Calculated properties

MoPt [Pmma], Au substituting for Pt, 12.5% Au by PBEsol → lattice constant a 4.467 Å, lattice constant b 2.728 Å, lattice constant c 4.922 Å, mean distance from the doped site to its 12 nearest neighbours 2.790 Å, change in volume per atom 0.819 %
rhombohedral ordered Sc₀.₅Ga₀.₅N [R3̄m] by MACE-MPA-0 (machine-learned potential) → volume 10.5 Å³ per atom
hexagonal tungsten(IV) sulfide (WS₂) [P6₃/mmc] by MS2 → hole mass (harmonic mean over directions) 0.631 m_e [lab value: WS2 (single layer, P63/mmc): hole mass = 0.4 m_e (monolayer, film, 110 K, ARPES)]
rhombohedral AuCu₄ [R3̄m], (101̄1) face, 4.6 Å film by vdW-DF-C09 (remark: doubtful: it includes the strain energy of another functional's geometry) → surface energy 2.01 J/m² [lab value: Cu0.8Au0.2 (alloy): mean surface energy = 1.16 J/m² (1123 K)]
monoclinic ordered Ge₀.₄Si₀.₆ [C2/m], (001) face, 10.6 Å film, hydrogen-capped by PBE0@PBE → calculated band gap 2.44 eV
willemite-II trisilicon tetranitride [I4̄3d], neutral nitrogen monovacancy, 28-atom cell by PBEsol → net spin moment of the cell 1 μB, largest spin moment on one atom 0.046 μB
trigonal TaGeSi [P3₂12], (0001) face, 6.6 Å film by PBE → surface energy 2.05 J/m²
trigonal Zn₆P₃Br₂Cl [P31m] by PBE+D3(BJ) → volume 23.0 Å³ per atom
TiPtSi₂, film with its surfaces parallel to the (010) planes, about 9 Å thick (on the ordered crystal's own axes), with Al for the outermost Si by PBEsol → density of states within about 0.2 eV of the Fermi level 0.618 states/eV per atom
tetragonal ordered Sc₀.₅In₀.₅N [I4₁/amd] by PBEsol → formation energy -0.90 eV per atom
orthorhombic Ti₂N₂S [Cmc2₁] by MACE-MPA-0 (machine-learned potential) → formation energy -1.28 eV per atom
trigonal HfSiC₂ [P3m1], neutral carbon monovacancy (next to 1 Hf and 3 Si), 32-atom cell, from the pure elements by SCAN (remark: doubtful: it includes the strain energy of another functional's geometry) → formation energy 2.38 eV
geikielite (magnesium titanium trioxide) [R3̄], substitutional nitrogen impurity at the oxygen site, 16.7% N by LDA+U → calculated widest gap near the Fermi level 2.540 eV, calculated gap between filled and empty levels 0.345 eV [lab value: undoped MgTiO3 (R-3): band gap = 3.7 eV (298 K)]
rhombohedral SrPbCl₄ [R3̄m], (112̄0) face, 10.0 Å film by PBE0@PBE → calculated band gap 5.98 eV
RuIrO4 [Cmmm], under -1.5% of biaxial strain in the (100) plane ({110} on the underlying tetragonal axes) by r2SCAN → density of states within about 0.4 eV of the Fermi level 0.449 states/eV per atom
orthorhombic TaV₂W₃ [Cmmm] by LDA → lattice constant a 3.101 Å, lattice constant b 4.449 Å, lattice constant c 12.88 Å, density 15.59 g/cm³, mean distance to the nearest neighbour 2.606 Å, shortest distance between two atoms 2.585 Å